Computed values

SrSnTe2 (Pm) | r2SCAN meta-GGA | shear modulus G 15 GPa | modulus of elasticity 37 GPa
Cs3Ta2As4O12Cl (R-3m) | r2SCAN meta-GGA | ΔE_f -2.08 eV per atom
K2Si2O5 (I4/m) | r2SCAN meta-GGA | mean atomic volume 16.8 Å³/atom; vs expt.: K2Si2O5 (Cc): volume 15.15 Å³/atom (150 K, diffraction)
Gd2YHO3ClF (P-3m1) | r2SCAN+rVV10 | ΔE_f -3.33 eV per atom
La3Mg3Ni2Ag(21-30) surface (P-62m), without spin polarization | DFT (PBEsol) | surface formation energy 0.95 J/m^2
NbGaGe (Cmcm) | PBE0 | density ρ 8.09 g/cm3 | decomposition energy (negative if stable) 25 meV per atom
K4IrGaSn9 (I4mm) | r2SCAN+rVV10 | magnetization M 0.00 μB/atom
HfCoSn (F-43m) | r2SCAN meta-GGA | calculated band gap E_g 0.00 eV
NaAgBeGeO4 (Pc), Zn on the Be site | r2SCAN, against HSE06's band edges | E_C − E_D 2.43 eV | depth ΔE of the deepest defect level from the closer of E_c and E_v 0.73 eV
Ti4Ta3GaAlC6 (P2/m) | r2SCAN meta-GGA | ΔE_f -0.80 eV per atom
Ca16Si3Sb2Te7 (P1) | r2SCAN+rVV10 | magnetization M 0.00 μB/atom
KCa2Y2Mg2Co6Si6 (I4/mmm) | r2SCAN+rVV10 | magnetization M 0.00 μB/atom